First-principles data

[DFT (r2SCAN)] CaWO4 (I41/a): atomic volume = 13.0 A^3/atom [observed: volume = 13.04 Å³/atom (298 K, diffraction)]
[DFT-PBEsol] Y2Si2CN6 (Immm): atomic volume = 15.9 A^3/atom
[r2SCAN-L] trigonal Al2AsGa2N3 (P3m1), at 5 GPa: atomic volume = 12.8 A^3/atom
[vdW-DF-cx] tetragonal Ba2Lu2O5 (P4/mmm), at 8 GPa: atomic volume = 15.9 A^3/atom